Simulation summary

compound  space group  case  functional  remark  result  measured
Mo2SSe3  -  nanosheet, ε_xx = +3%, other strain components zero, x ∥ shortest lattice vector  PBEsol  doubtful  IP 5.40 eV  -
orthorhombic In2AlN3  Cmc21, No. 36  -  PBE  -  cell volume per atom 14.0 Å^3/atom  -
rhombohedral In2Ga3N5  R3m, No. 160  -  r2SCAN0  -  computed minimum vertical band gap 2.168 eV  In2Ga3N5 (alloy, P63mc): band gap 2.05 eV (film, optical transmission)
KBr  Pm-3m  -  WC  -  computed bandgap energy 3.98 eV  KBr (phase not stated): band gap 7.5 eV (50 K)
cubic Ta3MoC4  Pm-3m, No. 221  -  PET-OMat-S (machine-learned potential)  -  longitudinal wave velocity of the polycrystalline aggregate 6.619 km s⁻¹; polycrystalline transverse sound velocity 3.741 km s⁻¹; θ_D from elastic constants 556.5 K  -
rhombohedral BaPbF4  R-3m, No. 166  cell parameters taken from SrPbF4  PBE  -  computed minimum vertical band gap 4.872 eV  -
monoclinic arsenic(III) selenide (As2Se3)  C2/m, No. 12  -  PBE+D3(BJ)  -  lowest optical phonon frequency at Γ (imaginary shown as negative) 53.07 cm^-1  -
hexagonal Si3As3N  P63/m, No. 176  +3% (0001) biaxial strain  r2SCAN  -  strain energy per atom 16.32 meV per atom; half-trace of the in-plane stress tensor (compression negative) 4.274 GPa  -
rhombohedral Ru4Ge3Si  R3, No. 146  -1% (0001) biaxial strain  PBE  -  cell parameter a 6.830 Å; c-axis lattice parameter 8.381 Å; density 9.568 g cm⁻³; mean nearest-neighbour (NN) spacing 2.444 Å; shortest center-to-vertex distance in the Si coordination polyhedron 2.432 Å; longest Si–X distance (X = first-shell neighbor) 2.446 Å  -
GaAlPAs  Pmm2  -0.8% uniaxial strain along [010]  WC  -  computed minimum vertical band gap 1.253 eV  -
monoclinic GeSSe  P21/m, No. 11  -  LDA  doubtful: it includes the strain energy of another functional's geometry  heat of formation -0.26 eV/atom  -
orthorhombic GeSc2Se2Te2  Imm2, No. 44  -  PET-OMat-S (machine-learned potential)  without LO-TO splitting  top zone-centre optical mode 238 cm^-1  -
FeCoTe2  Imm2  +1.2% biaxial strain in the (001) plane  PBEsol  -  cell parameter a 3.981 Å; b 10.32 Å; c-axis lattice parameter 6.754 Å; density 8.852 g cm⁻³; mean nearest-neighbour (NN) spacing 2.531 Å; shortest center-to-vertex distance in the Te coordination polyhedron 2.556 Å  -
WMo3Se3S3Te2  Pm  +4.5% biaxial strain in the (001) plane  PBE+D3(BJ)  -  cell volume per atom 21.4 Å^3/atom  -
trigonal Hf2TiS6  P-3m1, No. 164  -  optB88-vdW  -  effective mass of electrons 0.83 mₑ  -
BaSrZr2O6  Amm2  started as Amm2  rigid-ion Morse (force field)  doubtful; without LO-TO splitting  top zone-centre optical mode 872 cm^-1  -
hexagonal AuCuV2Se4  P-6m2, No. 187  -  PET-OMat-S (machine-learned potential)  -  G_VRH 25.31 GPa; Young's modulus E in the Hill approximation 67.41 GPa; C11 82.79 GPa; C12 20.24 GPa; C13 63.76 GPa; C33 283.5 GPa  -
Sr2LaNbO6  Pmm2  +1.5% biaxial strain in the (001) plane  PBEsol  -  computed minimum vertical band gap 2.571 eV  -
monoclinic Fe2GaSb  P21, No. 4  -  PBE  -  electronic DOS in a window of about ±0.2 eV centered on the Fermi energy 0.970 states/eV per atom; spin polarization around the Fermi energy -50.34 %; largest local magnetic moment (spin contribution) 1.835 μB  -
ZnHgSeTe  P3m1  -  WC  doubtful  C44 8.84 GPa; ν_H 0.408; longitudinal wave velocity of the polycrystalline aggregate 3.129 km s⁻¹; polycrystalline transverse sound velocity 1.235 km s⁻¹; θ_D from elastic constants 137.3 K  -
tetragonal BeCdSi2P4  I-4, No. 82  at a pressure of 8 GPa  PBE  -  cell volume per atom 17.7 Å^3/atom  -
monoclinic WMoS2Se2  Pm, No. 6  +4.5% axial strain in the [100] direction  PBE+D3(BJ)  -  cell parameter a 5.827 Å; b 3.193 Å; c-axis lattice parameter 6.399 Å; density 7.324 g cm⁻³; mean nearest-neighbour (NN) spacing 2.449 Å; shortest center-to-vertex distance in the W coordination polyhedron 2.410 Å  -
hexagonal TaAl5  P6322, No. 182  -  PBE  -  density 5.354 g cm⁻³; mean nearest-neighbour (NN) spacing 2.802 Å; cell parameter a 5.009 Å; c-axis lattice parameter 9.018 Å; average distance from the Ta site to its 12 nearest neighbors 2.845 Å  -
HfZrTi2N4  C2/m  -  SevenNet-l3i5 (machine-learned potential)  without LO-TO splitting  top zone-centre optical mode 536 cm^-1  -
2H-copper(I) aluminate  P63/mmc, No. 194  -3.6% (0001) biaxial strain  PET-OMat-S (machine-learned potential)  -  lowest optical phonon frequency at Γ (imaginary shown as negative) 75.62 cm^-1  -
rhombohedral copper antimony ditelluride (CuSbTe2)  R-3m, No. 166  -  PBEsol  -  cell volume per atom 24.6 Å^3/atom  -
rhombohedral CdMn2ZnTe4  R3m, No. 160  -  PW91  -  effective mass of electrons 0.82 mₑ  -
trigonal Cu2InGaO4  P-3m1, No. 164  -  MACE-MPA-0+D3(BJ) (machine-learned potential)  without LO-TO splitting  top zone-centre optical mode 679 cm^-1  -
zinc-blende indium(III) arsenide  -  at a pressure of 4 GPa  PBEsol  -  cell volume per atom 26.5 Å^3/atom  InAs (F-43m) at ambient pressure: volume 27.79 Å³/atom (diffraction)
trigonal Zn2SeTe  P3m1, No. 156  -  PBE+U  -  effective mass of electrons 0.10 mₑ  -
monoclinic Hg4Zn2Se3Te3  Pm, No. 6  -  Stillinger-Weber (force field)  -  G_VRH 18.02 GPa; Young's modulus E in the Hill approximation 48.31 GPa  -
trigonal VAsCl  P3m1, No. 156  +3% (0001) biaxial strain  r2SCAN  -  magnetization M 0.32 μ_B/atom  -